Calculated properties

## Ti$_3$WN$_5$ in R3m, #160
r2SCAN results
theoretical density: 6.85 g/cm^3
atomization energy per atom: 6.36 eV atom⁻¹
density of states at the Fermi energy: 0.30 per eV per atom

## ordered In$_{0.75}$Al$_{0.25}$N in Cm, #8
HSE06 results
atomic volume: 14.1 Å³ per atom

## La$_3$WO$_6$Cl$_3$ in P6$_3$/m, #176
HSE06 results
calculated electronic band gap: 4.56 eV
observed: optical gap 3.84 eV (powder, diffuse reflectance)

## Gd$_2$Zr$_2$O$_7$ (gadolinium zirconate) in Fd$\bar{3}$m, #227
r2SCAN results
B$_0$: 177 GPa
observed: bulk modulus 178 GPa (pyrochlore)